Calculated properties

GGA-PBEsol gives the zirconium titanium nitride ZrTi$_2$N$_3$ (space group #71) a bulk modulus K of 279 GPa.
GGA-PBE predicts that a (11$\bar{2}$0) slab of Mg-Al compound MgAl (space group #166) (9.1 Å film) has a surface formation energy of 0.73 J/m2.
GGA-PBEsol predicts that the (100) surface of HfTiO4 (space group I-4m2) (3.9 Å film) has a CBM depth below vacuum of 3.47 eV.
GGA-PBEsol predicts that the (11-20) surface of Zn2SSe (space group P3m1) (7.8 Å film) has a CBM depth below vacuum of 3.60 eV.
GGA-PBEsol gives C substituting for N in TiN (space group I4/mmm) (under -0.75% of biaxial strain in the (001) plane, 25% C) an a of 2.951 Å, a lattice parameter c of 4.258 Å, an average nearest-neighbor distance at the 6-coordinate dopant site of 2.084 Å and a relative change in volume per atom of 0.911 %.
rVV10 predicts that the zirconium molybdenum telluride ZrMo$_3$Te$_8$ (space group #6) has a density of electronic states g(E) within roughly 0.4 eV on either side of the Fermi level of 0.546 states/eV per atom.
GGA-PBEsol predicts that a (010) slab of hafnium titanium niobium nitride HfTiNbN$_3$ (space group #44) (8.7 Å film) has a surface formation energy of 1.63 J/m2.
In experiments on GeO2 (P42/mnm), the band gap is 4.6 eV (rutile, single crystal, spectroscopic ellipsometry). HSE06@PBE predicts that rutile germanium dioxide has a calculated largest spacing between adjacent energy levels near the Fermi level of 3.547 eV and a calculated energy separation between the highest filled and lowest empty states of 3.547 eV.